| crystal | space group | system | functional | remark | result | observed |
|---|---|---|---|---|---|---|
| Hg2SSe | P3m1 | -1.5% biaxial strain in the (0001) plane | PET-OMat-S (machine-learned potential) | - | strain-induced change in total energy 3.046 meV atom⁻¹; average in-plane normal stress (+ tensile, − compressive) -1.133 GPa | - |
| YSc2InN4 | P4mm, no. 99 | - | revPBE | - | mh* (harmonic average over directions) 0.395 m0 | - |
| Ga2AlN3 | P3m1, no. 156 | - | HSE06 | - | calculated energy gap 3.66 eV | Ga2AlN3 (alloy, P63mc): band gap 4.09 eV (film, photoluminescence peak) |
| CdI2-type RhTe2 | - | -2.4% equibiaxial strain in (0001) | PBE | - | calculated energy gap 0.00 eV | unstrained RhTe2 (pyrite type, Pa-3): band gap 0 eV (a metal, no gap) |
| Sn6C5Ge | P3m1, no. 156 | - | r²SCAN+rVV10 | doubtful | DOS within ~0.4 eV of EF 0.162 states/eV per atom | - |
| ordered Ge0.75Sn0.25 | P-4m2, no. 115 | - | PET-OMat-S (machine-learned potential) | - | average volume per atom 27.0 Å^3/atom | - |
| perovskite KZnF3 | Pm-3m, no. 221 | +2% uniaxial deformation along [001], cell otherwise fixed | PBE | doubtful | mh* (harmonic average over directions) 1.117 m0 | - |
| MgGeN2 | P3m1, no. 156 | - | PBE | doubtful: the gap is so narrow that the bands may be inverted | mh* (harmonic average over directions) 0.411 m0 | - |
| thortveitite-type Mn2V2O7 | - | - | r²SCAN | doubtful | cell parameter a 6.392 Å; d_max from Mn to its first coordination shell 2.194 Å | a = 6.71, b = 8.726, c = 4.97 Å (on the paper's own axes) |
| ice VIII (H2O) | - | -1% equibiaxial strain in (001) | revPBE+D3 | - | average volume per atom 5.6 Å^3/atom | unstrained H2O (I41/amd): volume 6.20 Å³/atom (diffraction) |
| PdNi6Cu2Sn3 | P-3m1, no. 164 | - | WC | - | DOS within ~0.4 eV of EF 0.562 states/eV per atom | - |
| CaCl2-type CaBr2 | Pnnm, no. 58 | ε_[010] = +0.5%, uniaxial | PBEsol | - | lowest zone-center optical phonon frequency (negative if imaginary) 36.86 1/cm; average high-frequency dielectric constant 3.314; mean long-wavelength refractive index 1.820 | - |
| cubic SrF2 | Fm-3m, no. 225 | under biaxial strain of +2.4% in the (110) plane, other dimensions fixed | MACE-MPA-0 (machine-learned potential) | - | strain-induced change in total energy 8.507 meV atom⁻¹; average in-plane normal stress (+ tensile, − compressive) 3.144 GPa | - |
| Zr2VCo3Si3 | Amm2, no. 38 | - | PET-OMat-S (machine-learned potential) | - | formation energy per atom -0.71 eV per atom | - |
| HfSiO4 | Cmmm | -1% biaxial strain in the (001) plane | PBE | - | d_max from Hf to its first coordination shell 2.085 Å; out-of-plane strain ε⊥ for the (001) orientation 0.665 % | - |
| Li3Ag | I4/mmm, no. 139 | - | PBE+D3(BJ) | - | longitudinal sound speed in the polycrystalline material 3.711 km s⁻¹; isotropic aggregate VS 1.861 km s⁻¹; Debye temperature ΘD from the average sound velocity 250.0 K | - |
| ordered Zr0.5Ti0.5Cu | Amm2, no. 38 | +0.8% equibiaxial strain in (100) | PBEsol | - | cell parameter a 4.002 Å; unit-cell edge length b 3.047 Å; unit cell dimension c 10.29 Å; ρ 7.046 g/cm³; mean NN distance 2.565 Å; minimum first-shell distance around Zr 2.697 Å | - |
| SrBaO2 | R-3m | at 4 GPa | r²SCAN | - | average volume per atom 18.3 Å^3/atom | - |
| MnCoPtNi | Pmmm, no. 47 | - | optB88-vdW | doubtful | average vF 2.586 10⁵ m/s | - |
| Pd6Ge2Si | P-6, no. 174 | - | PET-OMAD-S (machine-learned potential) | - | average volume per atom 14.5 Å^3/atom | - |
| TaSnSe4 | - | sheet | PBE | - | E_vac − EF 5.31 eV | - |
| CdZnW2O8 | P2, no. 3 | +0.8% equibiaxial strain in (100) | PBE | - | strain-induced change in total energy 0.893 meV atom⁻¹; average in-plane normal stress (+ tensile, − compressive) 1.426 GPa | - |
| NiAg2Cu4 | I4mm, no. 107 | - | vdW-DF-cx | - | DOS within ~0.2 eV of EF 0.344 states/eV per atom | - |
| ordered HgTe0.75Se0.25 | P-43m, no. 215 | - | Stillinger-Weber (force field) | - | Voigt–Reuss–Hill shear modulus 15.23 GPa; modulus of elasticity (Hill average) 41.01 GPa; c11 59.55 GPa; c12 36.82 GPa; c44 18.53 GPa; Poisson's ratio νH in the Hill approximation 0.346 | - |